Calculated properties

r2SCAN+rVV10 run on tetragonal potassium alanate (I41/a) finished: volume = 14.6 Å³ per atom [measured: volume 15.62 Å³/atom (diffraction)]
DFT-r2SCAN run on MgCuAs (P63mc) finished: formation energy = -0.40 eV per atom